DFT results

YAlN2 in P3m1 by PET-OMAD-S (machine-learned potential) → enthalpy of formation -1.32 eV atom⁻¹
C2 V1 W1 in P-3m1 by r2SCAN → enthalpy of formation -0.15 eV atom⁻¹
Al2 Ir1 Ti1 in I-4m2 by PBEsol → enthalpy of formation -0.66 eV atom⁻¹
Ge1 Si1 in P-6m2 by MACE-MPA-0 (machine-learned potential) → enthalpy of formation 0.02 eV atom⁻¹
C3 Hf1 Nb1 W1 in P3m1 by PET-OMAD-S (machine-learned potential) → enthalpy of formation -0.54 eV atom⁻¹
KS3Br in R3m by SevenNet-l3i5 (machine-learned potential) → enthalpy of formation -0.29 eV atom⁻¹
β-trisilicon tetranitride in P6<sub>3</sub>/m, initially P63/m by PET-OMat-S (machine-learned potential) → enthalpy of formation -1.16 eV atom⁻¹; vs experiment: formation enthalpy -828 kJ/mol (powder, 298.15 K, fluorine combustion calorimetry)
chalcopyrite copper aluminium ditelluride by PET-OMAD-S (machine-learned potential) → enthalpy of formation -0.28 eV atom⁻¹
NaLi5S3 in Imm2 by PET-OMat-S (machine-learned potential) → enthalpy of formation -1.28 eV atom⁻¹
Hf2 Pd1 in I4/mmm by PET-OMat-S (machine-learned potential) → enthalpy of formation -0.53 eV atom⁻¹
Ca1 Sb2 Zn2 in P-3m1 by r2SCAN → enthalpy of formation -0.56 eV atom⁻¹
Ta3TiC4 in Pm-3m by r2SCAN → enthalpy of formation -0.87 eV atom⁻¹